Calculated properties

inverse Heusler CoMn₂Si (#216) was studied in r²SCAN, where its volume per atom equals 11 Å³ per atom.
Zr4MoC5 (R-3m) was studied in r²SCAN, where its volume per atom equals 12 Å³ per atom.
vanadium platinum carbide (V₂PtC) (#194) was studied in r²SCAN, where its volume per atom equals 12 Å³ per atom.
Within r²SCAN, sodium scandium hafnium oxide (NaScHfO₄) (#26) is found to have a volume per atom of 12 Å³ per atom.
Within r²SCAN+rVV10, gallium vanadium selenide (Ga₂VSe₄) (#164) is found to have a volume per atom of 23 Å³ per atom.
Within r²SCAN, Zr3P (Cmcm) is found to have a volume per atom of 20 Å³ per atom.
Within r²SCAN, karelianite (vanadium(III) oxide) is found to have a volume per atom of 10 Å³ per atom. When V2O3 (R-3c) is measured, the volume is 9.88 Å³/atom (diffraction).
Ba₃P₂O₆ (#2) was studied in r²SCAN, where its volume per atom equals 18 Å³ per atom.